Computed values

DFT-HSE06 gives Fr2GeAs2 (C2/c) a calculated largest gap near EF of 1.451 eV and a calculated E_gap (HOMO-LUMO) of 1.451 eV.
DFT (LDA) gives Ag5Al6 (C2/m) a density of states within about 0.4 eV of the Fermi energy of 0.299 states/eV per atom.
HISS+SOC predicts that a two-dimensional crystal of β-arsenic telluride (R-3m) (1 layer) has a VBM depth below vacuum of 5.18 eV.
PET-OMAD-S+D3(BJ) (machine-learned potential) predicts that Ga4TeSe2S (Pm) has a VRH shear modulus G of 21.39 GPa, a modulus of elasticity (Hill average) of 53.82 GPa, a maximum phonon frequency at Γ (simulation cell) of 328.9 cm⁻¹ and an isotropic Poisson ratio (VRH) of 0.258.
DFT-HSE06 gives a neutral P interstitial in Al2NP (P-4m2) (32-atom cell) (remark: doubtful: the average over energy may be far from the value at the Fermi level itself, and can even change the other way) a density of states within about 0.4 eV of the Fermi energy of 0.099 states/eV per atom.
N12-SX predicts that the (110) surface of Fr2KAlCl6 (Fm-3m) (7.5 Å film) has a VBM depth below vacuum of 6.99 eV.
DFT-r2SCAN gives the (100) YCuSi3 surface (P2/m) (7.9 Å film) a mean nearest-neighbour (NN) spacing of 2.433 angstrom, a slab thickness between the outermost nuclei of 7.423 angstrom and a closest atom–atom distance of 2.294 angstrom.
DFT-PBEsol predicts that Au replacing Cu (next to 2 Ag, 6 Cu and 4 Pd) in Pd2AgCu5 (I4/mmm) (1 in 20) has a substitution energy of 0.05 eV.
HISS predicts that Zr replacing Ta in TaNbW2 (F-43m) (25% Zr) has a density of states within about 0.4 eV of the Fermi energy of 0.695 states/eV per atom.
SevenNet-0 (machine-learned potential) gives HgZnSTe (P-4m2) a C44 of 8.94 GPa and an isotropic Poisson ratio (VRH) of 0.393.
EAM (force field) gives Cu5Al2 (R-3m) a C44 of 53.94 GPa, an isotropic Poisson ratio (VRH) of 0.332, an aggregate compressional wave velocity VP of 5.693 km s⁻¹, a speed of sound (shear waves, polycrystal) of 2.852 km s⁻¹ and a Debye temperature (elastic) of 409.3 K.
DFT-r2SCAN gives Mo5WFe2S8 (P1) a total magnetic moment per atom of 0.50 Bohr magnetons per atom.
optPBE-vdW predicts that YIr3 (C2/m) has a density of states within about 0.4 eV of the Fermi energy of 0.898 states/eV per atom.
HISS predicts that the (100) Nb2Ti3C5 surface (C2/m) (8.9 Å film) has a density of states within about 0.2 eV of the Fermi energy of 0.222 states/eV per atom.
DFT-r2SCAN gives a (100)-oriented slab of Ca2Ir2In (about 10 Å thick (on the ordered crystal's own axes)) a work function φ of 2.91 eV.
DFT-PBEsol gives Cd replacing Au (site 3 of 4) in Pd3Au8 (C2/m) (1 in 24) a density of states within about 0.4 eV of the Fermi energy of 0.322 states/eV per atom.
DFT-r2SCAN predicts that neutral antisite Fe on the Ir sublattice in Hf2FeIr (P4/mmm) (32-atom cell, from the pure elements) has a formation energy of 1.73 eV.
DFT-PBEsol gives a (001)-oriented slab of KNaZnSe2 (about 8 Å thick (on the ordered crystal's own axes), with S for the outermost Se) a calculated smallest direct gap of 2.066 eV.
DFT (LDA) gives the (110) MnRu5Al4 surface (P4/mmm) (6.3 Å film) a work function φ of 4.85 eV.
SCAN0 gives Sc replacing Bi (6-fold site) in laitakarite (Bi4Se3) (R-3m) (1 in 16) (remark: doubtful) a calculated largest gap near EF of 0.749 eV and a calculated E_gap (HOMO-LUMO) of 0.749 eV.
DFT-r2SCAN gives the (010) K5H3F2 surface (C2/m) (3.8 Å film) a surface energy of 0.33 J m⁻².
DFT (LDA) predicts that the (100) TaWO4 surface (Pmn21) (6.9 Å film) has a calculated energy gap of 0.00 eV.
r2SCAN+rVV10 gives the (010) surface of CaLaCuTe3 (P21/m) (6.4 Å film) a VBM depth below vacuum of 4.19 eV.
HISS+SOC predicts that the (010) surface of CdHg2S3 (Cc) (18.6 Å film) has an electron affinity of 4.75 eV.
DFT-r2SCAN gives the (100) TiPt3 surface (I4/mmm) (3.9 Å film) a work function φ of 5.07 eV. Measurements on TiPt3 (Pm-3m) find a work function of 5.02 eV (single crystal, (111) face, ultraviolet photoelectron spectroscopy).
DFT-PBEsol gives a sheet of Sr2ZnO2I2 (I4/mmm) (1 layer) a VBM depth below vacuum of 5.20 eV.
mBEEF predicts that Se replacing S (site 3 of 4) in HgZn3S4 (Pm) (1 in 16) (remark: doubtful: it includes the strain energy of another functional's geometry) has a substitution energy of 0.24 eV.
DFT-r2SCAN predicts that CaMg2Ti2O7 (Imm2) has a cell length a of 3.921 angstrom, a unit-cell edge length b of 16.32 angstrom and a cell length c of 4.129 angstrom.
PET-OMat-S (machine-learned potential) gives Au3Sb (Pmmn) a mean atomic volume of 20.3 Å^3/atom.
GAM gives Bi replacing Sn in SrSnGe (P3m1) (1 in 9) (remark: doubtful) a substitution energy of 0.33 eV.
vdW-DF3-opt1 predicts that Hf replacing vanadium (site 1 of 2) in VTaNbC3 (P3m1) (16.7% Hf) has a density of states within about 0.4 eV of the Fermi energy of 0.425 states/eV per atom.
DFT-r2SCAN gives MgLaYAg (P4mm) a density of states within about 0.4 eV of the Fermi energy of 0.943 states/eV per atom.